trigonal PbHgSeTe in P3m1, No. 156
functional: DFT-PBE
volume: 39 Å³ per atom

tetragonal tantalum tetratelluride in P4/mcc, No. 124
functional: DFT-PBEsol
volume: 29 Å³ per atom
observed: TaTe4 (P4cc): volume 28.89 Å³/atom (diffraction)

rhombohedral ordered InGa0.5Al0.5O3 in R3, No. 146, +1.6% equibiaxial strain in (0001)
functional: WC
remark: doubtful
hole mass (harmonic mean over directions): 2.113 m_e

InGaAlP3 in P3m1, +0.75% biaxial strain in the (11-20) plane
functional: DFT-PBEsol
hole mass (harmonic mean over directions): 0.267 m_e
energy relative to the unstrained cell: 1.167 meV/atom
mean in-plane stress, positive in tension: 1.184 GPa

HfSnS4 in P3m1
functional: DFT-PBE
mean electron effective mass: 0.55 electron masses

monoclinic Sn3CdO4 in Cm, No. 8
functional: GW (G0W0@PBE)
calculated smallest direct gap: 1.545 eV

wurtzite boron phosphide, (0001) biaxial strain, ε∥ = +1%, ε⊥ = 0
functional: DFT-PBE
lowest optical phonon at the zone centre (negative if imaginary): 214.5 cm⁻¹

hcp titanium, +1.6% equibiaxial strain in (0001)
functional: DFT-PBEsol
lowest optical phonon at the zone centre (negative if imaginary): 132.1 cm⁻¹

hexagonal ordered In0.5Ga0.5Se in P-6m2, No. 187, -0.8% equibiaxial strain in (0001)
functional: PBE+D3(BJ)
volume: 27 Å³ per atom

scheelite-type strontium molybdate in I41/a, No. 88, uniaxial ε_[001] = +3%, ε⊥ = 0
functional: HSE06@PBE
calculated band gap: 5.5 eV

monoclinic Y2ScGaAlN5 in Cm, No. 8, uniaxial ε_[100] = +1.5%, ε⊥ = 0
functional: PET-OMAD-S (machine-learned potential)
energy relative to the unstrained cell: 2.571 meV/atom
uniaxial stress, positive in tension: 4.710 GPa

monoclinic MgTiSe3 in Cm, No. 8
functional: DFT-r2SCAN
density: 4.459 g/cm³
mean distance to the nearest neighbour: 2.519 Å
lattice constant a: 19.58 Å
lattice constant b: 3.703 Å
lattice constant c: 6.358 Å
β of the conventional cell: 92.49 °

orthorhombic ordered GeZr0.5Hf0.5O3 in Pmm2, No. 25
functional: HSE06@PBE
calculated band gap: 2.4 eV

trigonal Ba2TiVS6 in P-3m1, No. 164, uniaxial strain ∥ [11-20]: +1.5%
functional: PET-OMAD-S (machine-learned potential)
volume: 21 Å³ per atom

monoclinic Co2Ag3Al in P2/m, No. 10, same cell size and shape as Co2Ag3Cu
functional: DFT-PBEsol
mean distance to the nearest neighbour: 2.609 Å
mean distance from the Al site to its 12 nearest neighbours: 2.689 Å

rhombohedral CoHfO3 in R3c, No. 161
functional: MACE-MPA-0 (machine-learned potential)
shear modulus (Hill average): 67.10 GPa
Young's modulus (Hill average): 177.2 GPa
Poisson's ratio (Hill average): 0.320
longitudinal speed of sound in a polycrystal: 5.643 km/s
transverse speed of sound in a polycrystal: 2.902 km/s
elastic Debye temperature: 423.9 K